First-principles data

DFT (PBEsol) predicts that hexagonal Co3 Cu1 (P-6m2) has a mean density of states in a window of roughly ±0.2 eV centred on E<sub>F</sub> of 1.032 states/eV per atom, an average band velocity magnitude at E<sub>F</sub> of 2.762 10⁵ m/s, an electron spin polarization in an energy window around E<sub>F</sub> of -67.03 % and a max. atomic spin moment m<sub>s</sub> of 1.655 Bohr magnetons.
DFT (PBE) gives LaLuAl2O6 (Pmma) an atomic volume of 11 Å^3/atom.
PET-OMat-S (machine-learned potential) gives tetragonal Al3 Co1 (P4/mmm) (+1.6% (001) biaxial strain) an atomic volume of 15 Å^3/atom.
TPSS gives rhombohedral Cd1 Pb1 S1 Te1 (R3m) a harmonic average of the effective mass of holes over crystal directions of 0.744 m_0.
DFT (PBE) predicts that orthorhombic O4 Ti1 Zr1 (Cmmm) (+1.5% [100]/[001] shear strain) has an E(ε) − E(0) of 1.050 meV/atom and a tangential stress of 1.921 GPa.
DFT (PBE) gives trigonal Au1 Cu1 Sn2 (P3m1) a mean density of states in a window of roughly ±0.4 eV centred on E<sub>F</sub> of 0.351 states/eV per atom.
DFT-LDA predicts that orthorhombic Al1 Ga2 N3 (Immm) (-3% strain along [100], no Poisson relaxation) has a theoretical minimum direct band gap of 1.325 eV. As measured, Al1 Ga2 N3 (alloy, P63mc) has a band gap of 4.09 eV (film, photoluminescence peak).
DFT (PBE) predicts that hexagonal Al3 Co1 Hf2 (P6<sub>3</sub>/mmc) has a max. atomic spin moment m<sub>s</sub> of 0.650 Bohr magnetons.